Crystal; Space group; Case; Method; Atomic volume [Å3/atom]; experiment
CsRb2NbSe3Te; Cm; +3% uniaxial strain along [010]; GGA-PBEsol; 38.2; -
CaWO4 (calcium tungstate); P2/c; -; GGA-PBEsol; 12.7; CaWO4 (I41/a): volume 13.04 Å³/atom (298 K, diffraction)
Cs2PdCl6 (cesium hexachloropalladate(IV)); Fm-3m; -; GGA-PBEsol; 29.2; -
magnesium vanadium sulfide MgV2S4; C2/m; -; SevenNet-l3i5 (machine-learned potential); 16.8; -
intermetallic MgTi5; P-6m2; -; WC; 17.5; -
Ti2Pd2GeSi; R3m; +1.2% biaxial strain in the (0001) plane; GGA-PBEsol; 16.9; -
titanium nickel silicide TiNi2Si2; Fmmm; -; GGA-PBEsol; 12.6; -
ScAgSeTe; R-3m; at 1.5 GPa; DFT-LDA; 22.9; -